| Compound | Symmetry | Theory | Remark | Result | experimental value |
|---|---|---|---|---|---|
| Hg₂₄Cd₇MoSe₃₂ | Cm, #8 | r2SCAN+rVV10 | - | largest atomic magnetic moment 1.79 Bohr magnetons; saturation magnetization 0.00 T; modulus of the electron spin polarization P(EF) 0.00 %; energy change from FM to the most stable non-FM ordering -17 meV per magnetic atom | - |
| Sr₂MnAs₂ | Cmc2₁, #36 | r²SCAN | - | largest atomic magnetic moment 4.16 Bohr magnetons; saturation magnetization 0.00 T; energy change from FM to the most stable non-FM ordering -72 meV per magnetic atom | - |
| CuCrP2Se6 | C2/c | r2SCAN+rVV10 | the magnetic order is undecided | largest atomic magnetic moment 2.92 Bohr magnetons; saturation magnetization 0.00 T; energy change from FM to the most stable non-FM ordering 0.0 meV per magnetic atom | - |
| Cu16Zn7MnSn8S32 | I-4 | r²SCAN | the magnetic order is undecided | largest atomic magnetic moment 4.12 Bohr magnetons; saturation magnetization 0.05 T; energy change from FM to the most stable non-FM ordering 0.0 meV per magnetic atom | - |
| Sn₇Ge₁₆RuO₄₈ | P1, #1 | r²SCAN | the magnetic order is undecided | largest atomic magnetic moment 1.06 Bohr magnetons; saturation magnetization 0.02 T; energy change from FM to the most stable non-FM ordering 0.0 meV per magnetic atom | - |
| Y₄As₃ | I4̄3d, #220 | r²SCAN | - | largest atomic magnetic moment 0.22 Bohr magnetons; saturation magnetization 0.15 T; modulus of the electron spin polarization P(EF) 27 %; energy change from FM to the most stable non-FM ordering 5 meV per magnetic atom | - |
| LiV₇₂Ge₂₃N₂₄ | Fmm2, #42 | r²SCAN | the magnetic order is undecided | largest atomic magnetic moment 0.73 Bohr magnetons; saturation magnetization 0.01 T; modulus of the electron spin polarization P(EF) 2 % | - |
| Cs₂₄Pr₇CrO₂₄ | Cm, #8 | PBEsol | 4f moments left out | largest atomic magnetic moment 1.32 Bohr magnetons; saturation magnetization 0.00 T; energy change from FM to the most stable non-FM ordering -4 meV per magnetic atom | - |
| Gd₇CoSc₈O₁₆ | R3̄m, #166 | HSE06 | the magnetic order is undecided | largest atomic magnetic moment 6.89 Bohr magnetons; saturation magnetization 0.22 T; energy change from FM to the most stable non-FM ordering -4 meV per magnetic atom | - |
| Ni₃Ga | P6₃/mmc, #194 | r²SCAN | the magnetic order is undecided | largest atomic magnetic moment 0.40 Bohr magnetons; saturation magnetization 0.00 T; modulus of the electron spin polarization P(EF) 0.00 %; energy change from FM to the most stable non-FM ordering -2 meV per magnetic atom | Ni3Ga (Pm-3m): saturation moment per atom = 0.122 μB (doped with 1 at.% Fe; printed per Fe atom, magnetization) |
| VFe₁₄Ga | Cmmm, #65 | r²SCAN | - | largest atomic magnetic moment 2.83 Bohr magnetons; saturation magnetization 2.07 T; modulus of the electron spin polarization P(EF) 23 % | - |
| Ag₃InF₇ | Cm, #8 | r2SCAN+rVV10 | the magnetic order is undecided | largest atomic magnetic moment 0.30 Bohr magnetons; saturation magnetization 0.08 T; energy change from FM to the most stable non-FM ordering 2 meV per magnetic atom | - |
| TaNb₂Ru₃ | Pmma, #51 | r²SCAN | - | largest atomic magnetic moment 0.24 Bohr magnetons; saturation magnetization 0.00 T; modulus of the electron spin polarization P(EF) 0.00 %; energy change from FM to the most stable non-FM ordering -14 meV per magnetic atom | - |
| tetragonal spinel MnV₂O₄ | I4₁/amd, #141 | r²SCAN | - | largest atomic magnetic moment 3.90 Bohr magnetons; saturation magnetization 0.15 T | MnV2O4 (Fd-3m): ordered moment = 4.2 μB (for Mn, roughly, at 5 K, by neutron diffraction, on a powder); MnV2O4 (spinel, Fd-3m): saturation moment per atom = 0.3 μB (4.2 K) |
| Ca₈CdZnFe₆Si₁₆O₄₈ | C2, #5 | r2SCAN+U | the magnetic order is undecided | largest atomic magnetic moment 3.49 Bohr magnetons; saturation magnetization 0.10 T; energy change from FM to the most stable non-FM ordering -1 meV per magnetic atom | - |
| HfRh₃C | Pm3̄m, #221 | r2SCAN+rVV10 | the magnetic order is undecided | largest atomic magnetic moment 0.06 Bohr magnetons; saturation magnetization 0.05 T; modulus of the electron spin polarization P(EF) 7 %; energy change from FM to the most stable non-FM ordering 0.0 meV per magnetic atom | - |
| W18O49 | P2/m | r2SCAN+U | - | largest atomic magnetic moment 0.51 Bohr magnetons; saturation magnetization 0.00 T; modulus of the electron spin polarization P(EF) 0.00 %; energy change from FM to the most stable non-FM ordering -9 meV per magnetic atom | - |
| Mo₃₁O₄₅(SeO₃) | R3, #146 | r2SCAN+U | the magnetic order is undecided | largest atomic magnetic moment 1.75 Bohr magnetons; saturation magnetization 0.05 T; energy change from FM to the most stable non-FM ordering -226 meV per magnetic atom | - |
| GdMgNi3B | P6/mmm | r2SCAN+rVV10 | - | largest atomic magnetic moment 7.15 Bohr magnetons; saturation magnetization 1.03 T; modulus of the electron spin polarization P(EF) 25 %; energy change from FM to the most stable non-FM ordering 18 meV per magnetic atom | - |
| Sr₇ScRh₈Te₈O₄₈ | C2, #5 | r²SCAN | the magnetic order is undecided | largest atomic magnetic moment 0.51 Bohr magnetons; saturation magnetization 0.08 T; energy change from FM to the most stable non-FM ordering 1 meV per magnetic atom | - |
| Fe₂Ir₃ | R3̄m, #166 | r²SCAN | - | largest atomic magnetic moment 3.08 Bohr magnetons; saturation magnetization 0.00 T; modulus of the electron spin polarization P(EF) 0.00 %; energy change from FM to the most stable non-FM ordering -61 meV per magnetic atom | - |
| Y4Mg3Zn | P4/mmm | r2SCAN+rVV10 | - | largest atomic magnetic moment 0.12 Bohr magnetons; saturation magnetization 0.02 T; modulus of the electron spin polarization P(EF) 4 % | - |
| Fe2MoAl | Fm-3m | r²SCAN | - | largest atomic magnetic moment 2.23 Bohr magnetons; saturation magnetization 0.00 T; modulus of the electron spin polarization P(EF) 0.00 %; energy change from FM to the most stable non-FM ordering -260 meV per magnetic atom | - |
| Rb₃SrNb₄(PO₄)₈ | Cm, #8 | HSE06 | the magnetic order is undecided | largest atomic magnetic moment 0.45 Bohr magnetons; saturation magnetization 0.02 T | - |
| rutile CoO₂ | - | r²SCAN | - | largest atomic magnetic moment 0.55 Bohr magnetons; saturation magnetization 0.46 T; modulus of the electron spin polarization P(EF) 98 %; energy change from FM to the most stable non-FM ordering 66 meV per magnetic atom | - |
| Mg₃₆FeIr₁₇ | P4/mmm, #123 | r²SCAN | the magnetic order is undecided | largest atomic magnetic moment 3.16 Bohr magnetons; saturation magnetization 0.00 T; modulus of the electron spin polarization P(EF) 0.00 %; energy change from FM to the most stable non-FM ordering -2 meV per magnetic atom | - |
| Mn₂Co₃Ga | Immm, #71 | r²SCAN | the magnetic order is undecided | largest atomic magnetic moment 2.95 Bohr magnetons; saturation magnetization 1.42 T; modulus of the electron spin polarization P(EF) 26 %; energy change from FM to the most stable non-FM ordering 3 meV per magnetic atom | - |
| MnRu₃ | P6₃/mmc, #194 | OFR2 | - | largest atomic magnetic moment 2.06 Bohr magnetons; saturation magnetization 0.20 T; modulus of the electron spin polarization P(EF) 25 %; energy change from FM to the most stable non-FM ordering 8 meV per magnetic atom | - |
| Pd₆PtZn₂ | P4₂/mnm, #136 | r²SCAN | the magnetic order is undecided | largest atomic magnetic moment 0.11 Bohr magnetons; saturation magnetization 0.06 T; modulus of the electron spin polarization P(EF) 40 %; energy change from FM to the most stable non-FM ordering 1 meV per magnetic atom | - |
| Rb3FeS3 | Cmce | r²SCAN | - | largest atomic magnetic moment 3.51 Bohr magnetons; saturation magnetization 0.00 T; energy change from FM to the most stable non-FM ordering -164 meV per magnetic atom | - |
| Ta3MnPt12 | Im-3m | r²SCAN | the magnetic order is undecided | largest atomic magnetic moment 4.33 Bohr magnetons; saturation magnetization 0.24 T; modulus of the electron spin polarization P(EF) 8 %; energy change from FM to the most stable non-FM ordering 0.0 meV per magnetic atom | - |
| Ca₃Ni₄Cr(SO₄)₈ | P1̄, #2 | r2SCAN+U | the magnetic order is undecided | largest atomic magnetic moment 3.26 Bohr magnetons; saturation magnetization 0.08 T; energy change from FM to the most stable non-FM ordering -2 meV per magnetic atom | - |